{"compound": "MnP-type tungsten phosphide", "system": "Ag_W, substituted fraction x = 1/16", "method": "OFR2", "density of states within about 0.4 eV of the Fermi level [states/eV per atom]": 0.472}
{"compound": "Sr₅Ag₂In", "space_group": "Fmmm, #69", "system": "Ba_Sr (9-fold site), substituted fraction x = 1/20", "method": "r2SCAN", "substitution energy [eV]": 0.11}
{"compound": "Ta₄RuRh₃Ga₂Al₂", "space_group": "Imm2, #44", "method": "HSE06", "energy of formation [eV per atom]": -0.66}
{"compound": "Pd₂Ge", "space_group": "I4/mmm, #139", "system": "(101) face, 13.3 Å thick layer", "method": "r2SCAN+rVV10", "surface energy [J/m²]": 1.21}
{"compound": "Ca2RuRh3Si4", "space_group": "P-4m2", "system": "neutral Ru interstitial, 30-atom cell, from the pure elements", "method": "OFR2", "remark": "doubtful: it includes the strain energy of another functional's geometry", "defect formation energy [eV]": 1.79}
{"compound": "ZrTiAg", "system": "(101) film, thickness ~10 Å, Au replacing the outermost Ag atoms", "method": "r2SCAN", "work function [eV]": 3.98}
{"compound": "Zr5Ni2Pt", "space_group": "P-4m2", "method": "r2SCAN", "volume [Å³ per atom]": 18.2}
{"compound": "chalcopyrite silver indium telluride", "system": "Pt_Ag, substituted fraction x = 1/8", "method": "HSE06", "substitution energy [eV]": 1.14}
{"compound": "CrPd₁₄Ag", "space_group": "P4/mmm, #123", "system": "neutral Bᵢ, supercell size: 32 atoms, reference: pure elements", "method": "SCAN+rVV10", "remark": "doubtful: it includes the strain energy of another functional's geometry", "defect formation energy [eV]": -1.00}
{"compound": "Hf₂Zr₃C₂N₃", "space_group": "I4/mmm, #139", "system": "(110) face, 6.9 Å thick layer", "method": "PBEsol", "calculated band gap [eV]": 0.00}
{"compound": "manganese carbodiimide", "space_group": "R3̄m, #166", "system": "As_N, substituted fraction x = 1/16", "method": "r2SCAN+rVV10", "net spin moment of the cell [μB]": 0.000, "largest spin moment on one atom [μB]": 4.375}
{"compound": "Zr₃CN", "space_group": "R3m, #160", "system": "Mo_Zr (next to 3 N), substituted fraction x = 1/21", "method": "r2SCAN", "substitution energy [eV]": 1.85}
{"compound": "Ba2PdZn4Ge3", "space_group": "C222", "system": "Al substituting for Zn (site 3 of 3), 1 in 12", "method": "r2SCAN", "remark": "doubtful", "substitution energy [eV]": -0.21}
{"compound": "zirconium germanate", "space_group": "I4₁/a, #88", "system": "Mn_Ge, x_Mn = 25%", "method": "r2SCAN+rVV10", "net spin moment of the cell [μB]": 3, "largest spin moment on one atom [μB]": 2.518}
{"compound": "MgCdZn₄S₂Se₄", "space_group": "P1, #1", "method": "r2SCAN-L", "remark": "doubtful: it includes the strain energy of another functional's geometry", "energy of mixing from MgZn2SSe2 and CdZn2SSe2 in the Cm structure [meV/atom]": 1.414}
{"compound": "Mg₄Cd₄Se₅Te₃", "space_group": "Pm, #6", "system": "In_Mg (site 2 of 4), substituted fraction x = 1/8", "method": "r2SCAN", "remark": "doubtful", "net spin moment of the cell [μB]": 0.334, "largest spin moment on one atom [μB]": 0.079}
{"compound": "Mg₂Sc₃Pd₄", "space_group": "P3̄m1, #164", "system": "(101̄0) face, 7.9 Å thick layer", "method": "r2SCAN", "work function [eV]": 3.56}
{"compound": "CsK₂I₂Br", "space_group": "Cmmm, #65", "method": "r2SCAN+D4", "volume [Å³ per atom]": 47.1}
{"compound": "MgCd₄O₅", "system": "(001) film, around 9 Å in thickness", "method": "vdW-DF3-opt1", "ionization potential [eV]": 5.12}
{"compound": "scandium vanadate", "space_group": "C2/c, #15", "system": "Ti_Sc, substituted fraction x = 1/4", "method": "PBEsol+DMFT", "largest lasting moment of a d shell in the paramagnet [μB]": 0.986, "largest instantaneous moment of a d shell [μB]": 1.617}
{"compound": "Ag₂HgGeS₃Te", "space_group": "Cm, #8", "system": "(010) face, 12.0 Å thick layer", "method": "HSE06", "surface energy [J/m²]": 0.21}
{"compound": "CoCu₂Al₄", "space_group": "C2/m, #12", "system": "Ni_Cu, substituted fraction x = 1/10", "method": "r2SCAN", "lattice constant a [Å]": 8.352, "lattice constant b [Å]": 2.772, "lattice constant c [Å]": 7.946, "mean distance from the doped site to its 12 nearest neighbours [Å]": 2.643, "change in volume per atom [%]": -0.642}
{"compound": "Cu₃AsS₄", "space_group": "P4̄3m, #215", "method": "r2SCAN", "density of states within about 0.4 eV of the Fermi level [states/eV per atom]": 0.354}
{"compound": "Ag₃SbF₁₂", "space_group": "P1̄, #2", "method": "r2SCAN", "lattice constant a [Å]": 5.346, "lattice constant b [Å]": 5.706, "lattice constant c [Å]": 7.914}
{"compound": "Al₄As₃Sb", "space_group": "I2₁2₁2₁, #24", "system": "neutral Hᵢ, supercell size: 32 atoms, reference: pure elements", "method": "r2SCAN+D4", "remark": "doubtful", "defect formation energy [eV]": 1.97}
{"compound": "B20 PtAl", "method": "r2SCAN+rVV10", "energy of formation [eV per atom]": -1.09, "lab value": "formation enthalpy -199.9 kJ/mol (quoted from the de Boer and Pretorius compilations)"}
{"compound": "CaAuIn₂", "space_group": "Cmcm, #63", "method": "HSE06", "remark": "doubtful: it includes the strain energy of another functional's geometry", "energy of formation [eV per atom]": -0.58}
{"compound": "TiPd2", "space_group": "I4/mmm", "system": "Lu substituting for Pd, 1 in 18", "method": "MS-B86bl", "density of states within about 0.4 eV of the Fermi level [states/eV per atom]": 0.539}
{"compound": "BeZnGe2As4", "space_group": "C2", "method": "r2SCAN", "mean distance from Ge to its 4 nearest neighbours [Å]": 2.440}
{"compound": "Ca₂Pd₂Cu", "space_group": "Immm, #71", "system": "(100) face, 6.4 Å thick layer", "method": "HSE06", "calculated band gap [eV]": 0.00}
{"compound": "Al₅N₂PSbAs", "space_group": "Cm, #8", "method": "PBEsol", "density of states within about 0.4 eV of the Fermi level [states/eV per atom]": 0.177}
{"compound": "Y₃RhNi", "space_group": "P2₁/m, #11", "method": "HSE06", "density of states within about 0.2 eV of the Fermi level [states/eV per atom]": 0.578}